Computed values

When L12 trinickel silicide is calculated with DFT-PBEsol, the bulk modulus is 241 GPa. We ran BEEF-vdW on B1 ytterbium arsenide and found that its bulk modulus is 52 GPa. Experimentally, YbAs (Fm-3m) has a bulk modulus of 85 GPa (295 K, synchrotron powder X-ray diffraction under pressure). We ran PBE+D3 on ZrSi2 [Cmcm] and found that its bulk modulus is 137 GPa. When triclinic FeGe(OH)6 [P1] is calculated with PBE+D3 (remark: D3 may have made this false), the bulk modulus is 85 GPa. As measured, FeGe(OH)6 (tetragonal stottite, P42/n) has a bulk modulus of 78.4 GPa (single crystal, 300 K, high-pressure single-crystal X-ray diffraction). When AlB2-type zirconium diboride is calculated with LAK, the bulk modulus is 241 GPa. When it is measured, the bulk modulus is 218 GPa. We ran DFT-PBE on post-perovskite CaPtO3 and found that its bulk modulus is 147 GPa. When hexagonal osmium (Os) [P63/mmc] is calculated with PBE0, the bulk modulus is 460 GPa. When it is measured, the bulk modulus is 406 GPa (hcp, polycrystal, 298 K, isothermal, ultrasonic). We ran vdW-DF-cx on hexagonal chromium gallium carbide (Cr2GaC) [P63/mmc] and found that its bulk modulus is 186 GPa. In experiments on it, the bulk modulus is 188 GPa (MAX phase). When skutterudite cobalt triarsenide is calculated with DFT-r2SCAN, the bulk modulus is 124 GPa. As measured, it has a bulk modulus of 101 GPa (skutterudite). When chalcopyrite ZnSiP2 [I-42d] is calculated with r²SCAN+D4, the bulk modulus is 96 GPa. When it is measured, the bulk modulus is 97.5 GPa (powder). We ran vdW-DF-cx on orthorhombic bismuth zinc oxyborate (Bi2ZnB2O7) [Pba2] and found that its bulk modulus is 104 GPa. When scheelite-type CaMoO4 [I41/a] is calculated with MS2, the bulk modulus is 82 GPa. Measurements on it find a bulk modulus of 82 GPa (high-pressure X-ray diffraction). We ran DFT-r2SCAN on cubic gadolinium hexaboride (GdB6) [Pm-3m] and found that its bulk modulus is 178 GPa. In experiments on it, the bulk modulus is 190 GPa (single crystal, 298 K, X-ray compression). When K2Mg(CO3)2 [R-3m] is calculated with vdW-DF-cx, the bulk modulus is 58 GPa. Experiment gives K2Mg(CO3)2 (R-3m) a bulk modulus of 57 GPa (single crystal, synchrotron single-crystal XRD in a diamond-anvil cell). When NaCl-type ytterbium telluride is calculated with r²SCAN+D3, the bulk modulus is 44 GPa. When it is measured, the bulk modulus is 46 GPa (powder, high-pressure X-ray diffraction). We ran r²SCANh on brucite magnesium hydroxide and found that its bulk modulus is 55 GPa. In the lab, it shows a bulk modulus of 46 GPa (Brillouin scattering). We ran PBE0 on C15 yttrium dialuminide and found that its bulk modulus is 86 GPa. In the lab, it shows a bulk modulus of 80 GPa. When orthorhombic sodium magnesium fluoride (NaMgF3) [Pnma] is calculated with HSE06+D3, the bulk modulus is 80 GPa. As measured, it has a bulk modulus of 75.7 GPa (orthorhombic perovskite, single crystal, 298 K, adiabatic). We ran HSE06+D3 on AlSb [F-43m] and found that its bulk modulus is 62 GPa. In experiments on it, the bulk modulus is 58.1 GPa. When half-Heusler ErPdSb is calculated with SCAN, the bulk modulus is 107 GPa. When rhombohedral praseodymium aluminate is calculated with vdW-DF3-opt2, the bulk modulus is 197 GPa. When cubic cadmium selenide [F-43m] is calculated with RPBE, the bulk modulus is 39 GPa. As measured, CdSe (P63mc) has a bulk modulus of 55 GPa. We ran r²SCANh, Reuss's bound, as under hydrostatic pressure on titanite-type CaSi2O5 and found that its bulk modulus is 179 GPa. In the lab, it shows a bulk modulus of 178.2 GPa (single crystal, single-crystal X-ray diffraction to 5.9 GPa). When L12-ordered CoPt3 is calculated with revPBE, the bulk modulus is 218 GPa. We ran AM05 on Lu2O3 [Ia-3] and found that its bulk modulus is 154 GPa. Experimentally, it has a bulk modulus of 144 GPa (powder, equation of state). When cubic rhodium triantimonide (RhSb3) [Im-3] is calculated with DFT-HSE06, the bulk modulus is 102 GPa. Measurements on it find a bulk modulus of 95 GPa (skutterudite, powder, 298 K, Birch fit below 10 GPa, B0' fixed at 6, high-pressure XRD). When dioptase (CuSiO3·H2O) is calculated with r²SCAN+rVV10, the bulk modulus is 101 GPa. We ran r²SCAN+D3 on Ti2CS MAX phase and found that its bulk modulus is 196 GPa. Measurements on it find a bulk modulus of 191 GPa (powder, synchrotron X-ray diffraction in a diamond anvil cell to 47 GPa). We ran RPBE on LaRu4Sb12 [Im-3] and found that its bulk modulus is 88 GPa. As measured, it has a bulk modulus of 98 GPa (filled skutterudite). We ran revPBE+D3 on hexagonal rhenium tetraboride (ReB4) [P63/mmc] and found that its bulk modulus is 331 GPa. When orthorhombic lanthanum gallate is calculated with BLYP, the bulk modulus is 140 GPa. Measurements on it find a bulk modulus of 172 GPa (isothermal equation of state from diffraction to 2.2 GPa). When monticellite (calcium magnesium orthosilicate) [Pnma] is calculated with r²SCANh, the bulk modulus is 113 GPa. Measurements on it find a bulk modulus of 113 GPa (monticellite, 300 K).